[PBEsol] VTiSiGe (Pmm2): mean atomic volume = 14.3 Å³/atom
[vdW-DF-cx] TaWS2Se2 (P3m1), at the lattice parameters of WReS2Se2: calculated electronic band gap = 0.00 eV
[rVV10] Ge2SbInTe5 (P3m1): mean atomic volume = 31.0 Å³/atom
[r2SCAN] WMo (Cmmm): density of electronic states g(E) within roughly 0.2 eV on either side of the Fermi level = 0.483 states/eV per atom, mean Fermi velocity ⟨vF⟩ = 8.178 10⁵ m/s, relative total energy (Ama2 phase taken as zero) = -101.2 meV per atom
[LDA] o-HfO2 (Pca21): mean atomic volume = 10.7 Å³/atom [experiment: HfO2 (P21/c): volume 11.53 Å³/atom (diffraction)]
[PBEsol+D3(BJ)] zinc-blende GaP, (001)-plane biaxial strain: -1%: calculated direct band gap = 1.912 eV [experiment: unstrained GaP (F-43m): smallest direct gap 2.74 eV]
[PBE] C40 TaSi2 (P6422): mean atomic volume = 14.7 Å³/atom [experiment: volume 14.47 Å³/atom (diffraction)]
[PBE] Sr2H3I (P-3m1), -1% uniaxial strain parallel to [1-100]: harmonic average of the effective mass of holes over crystal directions = 0.331 m0, strain energy Es = 0.335 meV per atom, tension-positive uniaxial stress = -0.489 GPa
[r2SCAN] ordered In0.5Ga0.25Al0.25N (Pm), +2% strain along [010], no Poisson relaxation: harmonic average of the effective mass of holes over crystal directions = 0.370 m0, strain energy Es = 4.063 meV per atom, tension-positive uniaxial stress = 5.111 GPa
[PBEsol] Hg4S3Se (P3m1): calculated density = 7.744 g/cc, ⟨dNN⟩ = 2.557 Å, cell length a = 4.198 Å, unit-cell parameter c = 13.74 Å, average distance from the Hg site to its 4 nearest neighbors = 2.573 Å
[PBEsol] HfTaCN (P3m1): calculated density = 13.88 g/cc, ⟨dNN⟩ = 2.252 Å, cell length a = 3.047 Å, unit-cell parameter c = 5.737 Å, average distance from the Ta site to its 6 nearest neighbors = 2.241 Å
[PET-OMAD-S (machine-learned potential)] CuPt-ordered In0.5Ga0.5As, (0001)-plane biaxial strain: -1.5% (remark: without LO-TO splitting): highest Γ-point phonon frequency = 244 cm^-1
[LDA] wurtzite GaAs (P63mc): mean atomic volume = 22.4 Å³/atom [experiment: GaAs (F-43m): volume 22.59 Å³/atom (diffraction)]
[B3LYP] laurite (RuS2), starting from the pyrite prototype: calculated direct band gap = 2.623 eV [experiment: smallest direct gap 1.85 eV]
[LDA] ordered Ga0.5Al0.5P0.5Sb0.5 (Pmm2): bulk modulus = 70 GPa
[LDA] ZnAg2GeS4 (I-4), (001)-plane biaxial strain: +1.5%: cell length a = 5.644 Å, unit-cell parameter c = 10.19 Å, calculated density = 4.932 g/cc, ⟨dNN⟩ = 2.305 Å, minimum first-shell coordination distance d_min of Ag = 2.463 Å, longest Ag–neighbour distance in the first coordination sphere = 2.493 Å [experiment: unstrained ZnAg2GeS4 (tetragonal): density 4.6799 g/cm³ (calculated from X-ray lattice parameters)]
[PBEsol] ordered AlAs0.5Sb0.5 (P3m1): Hill shear modulus = 31.92 GPa, polycrystalline Young's modulus (Hill) = 81.48 GPa, elastic stiffness c11 = 107.0 GPa, elastic stiffness c12 = 41.23 GPa, elastic stiffness c13 = 30.98 GPa
[revPBE+D3(BJ)] AgI (Fm-3m): electron band mass = 0.26 m0 [experiment: AgI (phase not stated): electron mass 0.53 m_e (weighted average over directions)]
[PBE] Ti4Co4Ge7 (I4/mmm): mean atomic volume = 14.1 Å³/atom
[PBE] Zr3C (P6322): mean atomic volume = 19.1 Å³/atom
[PBE] Ta2YScO8 (C2): average distance from the Sc site to its 8 nearest neighbors = 2.290 Å
[PET-OMat-S (machine-learned potential)] WZrTe8 (P422), +2.4% uniaxial strain parallel to [110]: mean atomic volume = 30.7 Å³/atom
[rSCAN] GeSi2N4 (P21/m), at 15 GPa (remark: doubtful): electron band mass = 0.42 m0
[PBE+D3(BJ)] Sn4ZrS8Se2 (P3m1): cell length a = 3.695 Å, unit-cell parameter c = 29.16 Å, calculated density = 4.723 g/cc, ⟨dNN⟩ = 2.600 Å, minimum first-shell coordination distance d_min of Se = 2.687 Å, longest Se–neighbour distance in the first coordination sphere = 2.687 Å
[r2SCAN] SnAl2SrO6 (P4/mmm): mean atomic volume = 10.2 Å³/atom
[PBE+D3(BJ)] HfTe2 (P-3m1), +2% biaxial strain in the (0001) plane: strain perpendicular to the (0001) plane = -0.895 %
[PBEsol] PbSb2O6-type SrSb2O6 (P-31m): lowest optical-branch frequency at the BZ center (negative for an imaginary mode) = 125.1 cm^-1, mean high-frequency relative permittivity = 3.479, directionally averaged long-wavelength refractive index = 1.865, double refraction (ne − no) = -0.182
[PBE0@PBE] ZnPbSe2 (P3m1), at 4 GPa: calculated electronic band gap = 1.49 eV
[Stillinger-Weber (force field)] ordered Hg0.5Zn0.5Te (P3m1), (0001)-plane biaxial strain: +0.75%: strain energy Es = 0.911 meV per atom, average in-plane stress (tensile positive) = 0.633 GPa
[r2SCAN] CuPtAsS2 (Cmc21), +2.4% strain along [010], no Poisson relaxation: strain energy Es = 5.619 meV per atom, tension-positive uniaxial stress = 4.159 GPa
[GLLB-SC] ordered GaAl0.5In0.5O3 (R3), (0001)-plane biaxial strain: -3%: calculated direct band gap = 4.975 eV
[PBEsol] Ga4B2N3As3 (Cm): density of electronic states g(E) within roughly 0.4 eV on either side of the Fermi level = 0.213 states/eV per atom